First-principles data

When Ba$_{4}$MgS$_{5}$ (#166) is calculated with PET-OMAD-S+D3(BJ) (machine-learned potential), the volume is 27.5 Å³/atom.

When InGa$_{2}$N$_{3}$ (#156) is calculated with PBEsol+D3(BJ), the volume is 12.7 Å³/atom.

We ran HSE06 hybrid DFT on CuGaSnTe$_{4}$ (#82) and found that its volume is 31.7 Å³/atom.

We ran DFT (PBEsol) on Ba$_{2}$SrRuSe$_{6}$ (#87) and found that its volume is 27.7 Å³/atom.

We ran rVV10 on HfTi3S3Se5 (Pm) and found that its volume is 22.3 Å³/atom.

When GaAl$_{3}$PAs$_{3}$ (#8) is calculated with vdW-DF2, the volume is 24.6 Å³/atom.

When MgZn2O3 (I-4m2) is calculated with rigid-ion Morse (force field), the volume is 11.8 Å³/atom.

We ran HSE06 hybrid DFT on CsAuHgTe$_{2}$ (#67) and found that its volume is 38.9 Å³/atom.

When TlIn$_{3}$H$_{4}$S$_{4}$ (#1) is calculated with HSE06+D3(BJ), the volume is 21.5 Å³/atom.

When ZrVSb (#139) is calculated with HSE12s, the volume is 19.1 Å³/atom.

When KF3 (R-3m) is calculated with HSE06 hybrid DFT, the volume is 15.4 Å³/atom.

We ran PET-OMAD-S (machine-learned potential) on Ca$_{2}$HgNP (#123) and found that its volume is 19.3 Å³/atom.

When calcium fluoride (#225) is calculated with r²SCAN+D4, the volume is 13.3 Å³/atom. As measured, it has a volume of 13.50 Å³/atom (100 K, diffraction).

We ran r²SCAN+D3(BJ) on V$_{3}$S$_{2}$ (#139) (P = 6 GPa) and found that its volume is 13.3 Å³/atom.

We ran r²SCAN+rVV10 on La4Si3GeO14 (Pm) and found that its volume is 14.9 Å³/atom.

We ran r2SCAN meta-GGA on RbScTe$_{2}$ (#166) and found that its volume is 34.3 Å³/atom.

When TiSeHI (#8) is calculated with HSE06+D3, the volume is 18.3 Å³/atom.

When CsRbPb2I6 (Pmn21) is calculated with DFT-LDA, the volume is 40.3 Å³/atom.

When Ag$_{3}$AlGa$_{2}$S$_{6}$ (#157) is calculated with HSE06 hybrid DFT, the volume is 18.8 Å³/atom.

We ran r2SCAN meta-GGA on BeZnSn2Sb3P (P1) and found that its volume is 27.4 Å³/atom.

We ran r2SCAN meta-GGA on Ag$_{2}$CuAsS$_{4}$ (#82) and found that its volume is 21.0 Å³/atom.

We ran HSE06 hybrid DFT on Ca$_{3}$NP (#194) and found that its volume is 21.4 Å³/atom. When Ca3NP (Pm-3m) is measured, the volume is 21.16 Å³/atom (diffraction).

When SrB$_{2}$S$_{4}$ (#66) is calculated with DFT (PBEsol), the volume is 18.9 Å³/atom. Experiment gives SrB2S4 (R-3) a volume of 21.93 Å³/atom (diffraction).

When Cu2HgSnS4 (I-42m) is calculated with vdW-DF, the volume is 24.0 Å³/atom.